Computed values

At the HSE06+BSE level, Li5CuO4 (lithium copper oxide) [C2/m, no. 12] shows an exciton binding energy (lowest direct state) of 2.188 eV.
In experiments on SrCO3 (Pnma), the refractive index is 1.61 (at 589 nm). At the HSE06+BSE level, strontium carbonate [R3m, no. 160] shows an exciton binding energy (lowest direct state) of 2.417 eV and a n_BSE(589 nm) of 1.717.
At the G0W0+BSE level, CsRb3Sb2F10 [Amm2] shows an exciton binding energy (lowest direct state) of 1.650 eV, an excitation energy of the lowest-lying bright excitonic state of 6.365 eV and a n_BSE(589 nm) of 1.574.
According to HSE06+BSE, silver nitrate [R-3c, no. 167] has an exciton binding energy (lowest direct state) of 1.856 eV and an excitation energy of the lowest-lying bright excitonic state of 2.978 eV.
At the HSE06+BSE level, KZrO3 (potassium zirconium oxide) [C2/m, no. 12] shows an exciton binding energy (lowest direct state) of 1.949 eV, an excitation energy of the lowest-lying bright excitonic state of 3.476 eV and a n_BSE(589 nm) of 1.969.
According to HSE06+BSE, MgSnP2O8 [C2/m, no. 12] ((100) in-plane biaxial strain of -1%) has an exciton binding energy (lowest direct state) of 0.676 eV and a n_BSE(589 nm) of 1.770.
According to G0W0+BSE, NBrCl [P-1, no. 2] ((100) in-plane biaxial strain of +0.8%) has an exciton binding energy (lowest direct state) of 1.868 eV, an excitation energy of the lowest-lying bright excitonic state of 4.215 eV and a n_BSE(589 nm) of 1.926.
At the HSE06+BSE level, MgZn2F6 [P-31m] shows an exciton binding energy (lowest direct state) of 1.650 eV, an excitation energy of the lowest-lying bright excitonic state of 6.021 eV and a n_BSE(589 nm) of 1.546.
At the HSE06+BSE level, AlNbO4 [F-43m] (at 6 GPa) (remark: doubtful: the reference from which the result counts may be unsound) shows an exciton binding energy (lowest direct state) of 2.732 eV.
Experimentally, Si2N2O (Cmc21) has a refractive index of 1.74 (at 589 nm, least principal value). According to HSE06+BSE, disilicon dinitride oxide [Cc, no. 9] has an exciton binding energy (lowest direct state) of 0.574 eV, an excitation energy of the lowest-lying bright excitonic state of 6.247 eV and a n_BSE(589 nm) of 1.933.
At the HSE06+BSE level, Na2GeMoN4 [I-4] shows an exciton binding energy (lowest direct state) of 0.513 eV and an excitation energy of the lowest-lying bright excitonic state of 2.569 eV.
According to HSE06+BSE, LuAsO4 [I41/amd] (remark: doubtful) has an exciton binding energy (lowest direct state) of 0.705 eV and a n_BSE(589 nm) of 1.933.